Calculated properties

| compound | symmetry | system | method | cell volume per atom [Å³/atom] | observed |
|---|---|---|---|---|---|
| monoclinic Sn4Se5S3 | Cm | uniaxial strain ε = -0.5% along [100] | PET-OMat-S+D3(BJ) (machine-learned potential) | 24.9 | - |
| β-quartz silica | - | P = 9 GPa | DFT-PBEsol | 13.0 | SiO2 (P6222) at ambient pressure: volume 13.23 Å³/atom (diffraction) |